Simulation summary

When La2NiGeO6 (P4/mmm) is calculated with PBEsol, the electronic density of states near the Fermi level (within about 0.2 eV) is 0.129 states/eV per atom and the near-E_F spin polarization is -29.70 %.
We ran r²SCAN+D3(BJ)-ATM on fluorite-type SrCl2 (Fm-3m) (-2% biaxial strain in the (001) plane) and found that its lowest ω_opt(Γ) (< 0 if imaginary) is 154.4 cm-1, its orientationally averaged electronic relative permittivity ε_r,∞ is 2.829, its polarization-averaged long-wavelength refractive index is 1.682 and its n_e − n_o is 0.006. As measured, unstrained SrCl2 (Fm-3m) has a refractive index of 1.65 (at 589 nm). As measured, unstrained SrCl2 (fluorite, Fm-3m) has an electronic permittivity of 2.7 (80 K).
When InWO3 (Pm-3m) (under uniaxial strain of -0.75% in the [001] direction) is calculated with LAK (remark: doubtful), the electronic density of states near the Fermi level (within about 0.2 eV) is 0.236 states/eV per atom.
We ran r2SCAN on Cd3ZnPbSeTe4 (C222) and found that its mass per unit volume is 5.736 g/cm3, its mean nearest-neighbor separation is 2.743 Å, its unit-cell edge length a is 6.605 Å, its cell parameter along the b axis is 31.76 Å, its c-axis length is 6.621 Å and its average Pb-site bond length (4 nearest neighbors) is 3.091 Å.
When ordered InP0.625As0.375 (Pm) (under uniaxial strain of +2.4% in the [100] direction) is calculated with PET-OMAD-S (machine-learned potential), the V/N is 26.8 Å^3/atom.
When CrFeRh4Ge2 (R-3m) is calculated with r2SCAN, the electronic density of states near the Fermi level (within about 0.2 eV) is 0.697 states/eV per atom, the near-E_F spin polarization is -12.65 % and the largest local magnetic moment (spin contribution) is 3.408 μ_B.
When LuMn5 (P6/mmm) (on the lattice of LuNi5) is calculated with LDA (VWN), the net spin moment is 0.00 Bohr magnetons per atom.
When Co3CdN (Pm-3m) is calculated with PBEsol, the net spin moment is 0.61 Bohr magnetons per atom.
When HfTa2C3 (P2/m) is calculated with LAK, the electronic density of states near the Fermi level (within about 0.4 eV) is 0.258 states/eV per atom.
We ran MACE-MPA-0 (machine-learned potential) on β-quartz GeO2 (P6222) and found that its lowest ω_opt(Γ) (< 0 if imaginary) is -87.45 cm-1.
We ran PBEsol on ReCoSi2 (P21) and found that its V/N is 12.3 Å^3/atom.
We ran PET-MAD-S 1.6+D3(BJ) (machine-learned potential) on ordered Sb2Se1.5Te1.5 (Pmn21) (+0.5% biaxial strain parallel to (010)) and found that its V/N is 30.7 Å^3/atom.
We ran PBEsol on ZrO2 (Pca21) and found that its energy difference ΔE with respect to the fluorite structure is -29.66 meV/atom.
We ran PBE+rVV10L on SrRuO3 (SRO) (Imma) and found that its electronic density of states near the Fermi level (within about 0.2 eV) is 0.415 states/eV per atom, its near-E_F spin polarization is -37.72 % and its largest local magnetic moment (spin contribution) is 1.320 μ_B. When SrRuO3 (Pnma) is measured, the ordered moment is 1.4 μB (for Ru, neutron powder diffraction).
We ran PBE on Co2GeSi (P21) and found that its unit-cell edge length a is 4.528 Å, its cell parameter along the b axis is 4.531 Å, its c-axis length is 4.544 Å, its mass per unit volume is 7.786 g/cm3, its mean nearest-neighbor separation is 2.340 Å and its angle β between the conventional lattice vectors a and c is 90.63 deg.
When MnPbF6 (P4/mmm) is calculated with PBE+D3(BJ), the net spin moment is 0.49 Bohr magnetons per atom.
We ran PBE on Hf2Zr3O10 (I4/mmm) (+1.5% biaxial strain in the (001) plane) and found that its orientationally averaged effective hole mass (harmonic average) is 0.711 m₀, its strain-induced change in total energy is 8.576 meV/atom and its mean in-plane stress σ_∥ (positive = tensile) is 8.507 GPa.
When MgS (magnesium sulfide) (F-43m) (under uniaxial strain of +1.5% in the [111] direction) is calculated with PBE+D3(BJ) (remark: doubtful: the differences between the cells may be largely numerical noise or rounding), the lowest ω_opt(Γ) (< 0 if imaginary) is 341.1 cm-1.
We ran HSE06 on In5Cl9 (R-3c) (+2.4% biaxial strain in the (0001) plane) and found that its computed direct gap E_g,dir is 3.739 eV.
We ran PBE on ZrPt3Se5Te3 (P3m1) and found that its electronic density of states near the Fermi level (within about 0.4 eV) is 0.335 states/eV per atom.
We ran rev-vdW-DF2 on HfTe2 (hafnium ditelluride) (P-3m1) (+1% biaxial strain parallel to (0001)) (remark: without LO-TO splitting) and found that its highest Γ-point phonon frequency is 175 cm-1.
When rhombohedral Ni3Se2 (R32) (-1.5% biaxial strain in the (0001) plane) is calculated with PBE, the V/N is 15.0 Å^3/atom. In experiments on unstrained Ni3Se2 (R32), the volume is 15.22 Å³/atom (diffraction).
We ran r2SCAN on a 2D slab of InI (indium(I) iodide) (+1.6% in-plane biaxial strain) and found that its conduction-band effective mass is 0.23 m₀.
When MgCuPCl (Pmm2) (uniaxially strained by +1.5% along [100], zero transverse strain) is calculated with PBE, the electronic density of states near the Fermi level (within about 0.2 eV) is 0.270 states/eV per atom, the average v_F is 4.621 10⁵ m/s, the strain-induced change in total energy is 0.752 meV/atom and the σ_uniaxial (tensile > 0) is 0.806 GPa.